Computed values

Task: estimate the PBEsol result for WC in Fm-3m.
Answer: mean density of states in a window of roughly ±0.2 eV centred on E<sub>F</sub> 0.518 states/eV per atom

Task: estimate the LMBJ result for HfSiO<sub>4</sub> (hafnium silicate) in P-42<sub>1</sub>m, No. 113.
Answer: computed bandgap energy 5.26 eV
When HfSiO4 (amorphous) is measured, the band gap is 6.0 eV.

Task: estimate the PBEsol result for CdZnAgTi in P4mm, No. 99.
Answer: E<sub>f</sub> -0.11 eV/atom

Q: What does ωB97X give for Al<sub>3</sub>P<sub>2</sub>As in P3m1, No. 156?
A: The computed bandgap energy is 6.50 eV.

Q: What does PBEsol give for PdPtCa<sub>4</sub> in C2/m, No. 12?
A: The density ρ is 4.085 g cm⁻³, the mean nearest-neighbor separation is 2.808 Å, the a-axis lattice constant is 14.69 Å, the b-axis lattice constant is 4.105 Å, the lattice constant c is 7.068 Å and the angle between the a and c axes of the conventional cell is 118.2 deg.

Task: estimate the PET-OMat-S (machine-learned potential) result for ScY<sub>5</sub>N<sub>4</sub> in C2/m, No. 12.
Answer: bulk modulus 92 GPa

Task: estimate the PET-OMat-S (machine-learned potential) result for GaIr<sub>2</sub>Hf in I4/mmm, No. 139 (under biaxial strain of -2.4% in the (001) plane) (remark: without LO-TO splitting).
Answer: highest-frequency Γ mode without LO–TO splitting 206 cm^-1

Task: estimate the HSE06 result for Zr<sub>2</sub>S in P6<sub>3</sub>/mmc, No. 194 (under uniaxial strain of -1.5% in the [0001] direction).
Answer: lowest Γ-point phonon frequency excluding acoustic modes (imaginary reported as negative) 92.48 cm^-1

Task: estimate the PBEsol result for orthorhombic tridymite (silica) in C222<sub>1</sub>, No. 20 (at 4.5 GPa).
Answer: volume per atom 12.8 Å³/atom
As measured, SiO2 (C2221) at ambient pressure has a volume of 15.08 Å³/atom (diffraction).

Q: What does mBEEF give for HfMoC2 in R3m?
A: The E<sub>f</sub> is -0.50 eV/atom.

Q: What does r2SCAN+SOC give for TlAgSiSe<sub>4</sub> in I-4, No. 82?
A: The volume per atom is 26.4 Å³/atom.

Task: estimate the r2SCAN result for In<sub>4</sub>N<sub>3</sub>As in P3m1, No. 156 (under uniaxial strain of -1.2% in the [0001] direction).
Answer: lowest Γ-point phonon frequency excluding acoustic modes (imaginary reported as negative) 35.11 cm^-1

Q: What does r2SCAN give for Zn<sub>5</sub>MgS<sub>4</sub>Se<sub>2</sub> in P3m1, No. 156?
A: The lowest Γ-point phonon frequency excluding acoustic modes (imaginary reported as negative) is 36.00 cm^-1, the orientationally averaged electronic relative permittivity ε<sub>r</sub>,∞ is 5.381, the orientationally averaged refractive index in the long-wavelength limit is 2.320 and the extraordinary minus ordinary refractive index is -0.004.

Task: estimate the rVV10 result for PNO<sub>2</sub>F<sub>6</sub> in C2/m, No. 12 (at 2 GPa) (remark: without LO-TO splitting).
Answer: highest-frequency Γ mode without LO–TO splitting 2310 cm^-1

Q: What does LDA give for Sn<sub>2</sub>CdMgP<sub>4</sub> in I-4, No. 82?
A: The hole conductivity effective mass (directional harmonic mean) is 0.207 mₑ.

Task: estimate the GAM result for stannite HgCu<sub>2</sub>GeS<sub>4</sub> (under biaxial strain of +1% in the (110) plane).
Answer: computed bandgap energy 0.26 eV
As measured, unstrained HgCu2GeS4 (high-temperature orthorhombic, Pmn21) has a band gap of 1.6 eV.

Q: What does HISS+SOC give for NbTa<sub>2</sub>CN<sub>2</sub> in Ama2, No. 40?
A: The volume per atom is 11.4 Å³/atom.

Q: What does SevenNet-0 (machine-learned potential) give for CuW<sub>7</sub> in C2/m, No. 12 (remark: without LO-TO splitting)?
A: The highest-frequency Γ mode without LO–TO splitting is 192 cm^-1.

Task: estimate the rev-vdW-DF2 result for Hf<sub>3</sub>S<sub>2</sub>SeTe<sub>3</sub> in R3, No. 146 (remark: without LO-TO splitting).
Answer: highest-frequency Γ mode without LO–TO splitting 276 cm^-1

Q: What does r2SCAN+rVV10 give for ordered W<sub>0.75</sub>Mo<sub>0.25</sub> in Cmmm, No. 65?
A: The volume per atom is 15.7 Å³/atom.

Q: What does r2SCAN give for B2AsSb in R3m (-3% uniaxial strain along [1-100])?
A: The average strain perpendicular to the loading direction is 0.456 %.

Q: What does r2SCAN+SOC give for Al<sub>9</sub>PtMoW in P312, No. 149?
A: The volume per atom is 15.0 Å³/atom.

Task: estimate the r2SCAN result for In4SnO8 in C2/m (-2.4% uniaxial strain along [001], other dimensions held).
Answer: strain energy E<sub>s</sub> 5.187 meV atom⁻¹ and σ (uniaxial, tension positive) -4.749 GPa

Q: What does PBEsol give for Ti4RhPd in P4/mmm?
A: The volume per atom is 15.2 Å³/atom.

Q: What does HSE06 give for LuScNb2O8 in I-4m2 (on the lattice of LuScV2O8)?
A: The mean nearest-neighbor separation is 1.850 Å and the average Nb-site bond length (4 nearest neighbors) is 1.798 Å.

Task: estimate the LAK result for BaPt3Si2 in P6/mmm.
Answer: mean density of states in a window of roughly ±0.2 eV centred on E<sub>F</sub> 0.484 states/eV per atom

Task: estimate the PBEsol result for Sn<sub>2</sub>Co<sub>2</sub>Ni in P-6m2, No. 187 (remark: not the ground state).
Answer: E<sub>f</sub> -0.06 eV/atom

Task: estimate the HSE06 result for AlBN2 in Cm.
Answer: computed minimum direct energy gap 4.037 eV

Task: estimate the PET-OMAD-S (machine-learned potential) result for Sc<sub>3</sub>As<sub>2</sub>Se in Immm, No. 71.
Answer: arithmetic mean of the Voigt and Reuss shear moduli 53.78 GPa, VRH Young's modulus 133.5 GPa, Voigt-Reuss-Hill Poisson ratio ν<sub>VRH</sub> 0.242, longitudinal acoustic velocity (polycrystalline average) 5.567 km/s, transverse wave speed c<sub>T</sub> in a polycrystalline solid 3.250 km/s and Debye temperature derived from elastic moduli 396.9 K

Q: What does PET-OMAD-S (machine-learned potential) give for Al<sub>2</sub>Ru<sub>4</sub>TaTi in P4/mmm, No. 123?
A: The arithmetic mean of the Voigt and Reuss shear moduli is 114.7 GPa, the VRH Young's modulus is 292.9 GPa, the elastic modulus C<sub>11</sub> is 369.6 GPa, the elastic modulus C<sub>12</sub> is 148.9 GPa, the elastic modulus C<sub>13</sub> is 135.3 GPa and the elastic modulus C<sub>33</sub> is 385.8 GPa.

Q: What does LDA give for Al<sub>6</sub>CuAg<sub>3</sub> in P-3m1, No. 164?
A: The computed bandgap energy is 0.00 eV.

Task: estimate the r2SCAN result for VRu2Si in Fm-3m (at 7.5 GPa) (remark: not the ground state).
Answer: magnetic moment per atom 0.25 μ_B/atom